Computed values

We ran SOGGA on CuAl2-type Fe2B (at 8 GPa) and found that its density of states N(E) averaged over approximately EF ± 0.2 eV is 0.878 states/eV per atom, its spin polarization near the Fermi level is -1.41 % and its maximum spin magnetic moment on a single atom is 1.529 Bohr magnetons. As measured, Fe2B (tetragonal CuAl2-type, I4/mcm) at ambient pressure has an ordered moment of 1.9 μB (for Fe).
We ran PBEsol+DMFT on VSnS3Se (#6) and found that its computed energy gap is 0.0 eV.
We ran PBE0 on Ba2MnTeO6 (#225) (-0.75% biaxial strain in the (001) plane) (remark: not the ground state) and found that its maximum spin magnetic moment on a single atom is 4.417 Bohr magnetons, its strain energy per atom is 0.979 meV/atom and its average of the two in-plane principal stresses (tension taken as positive) is -1.533 GPa. In the lab, unstrained Ba2MnTeO6 (Fm-3m) shows an ordered moment of 4.34 μB (for Mn, 2.1 K, neutron powder diffraction).
When CaMg2Zn3 (#123) is calculated with r²SCAN, the cell volume per atom is 19 Å³/atom.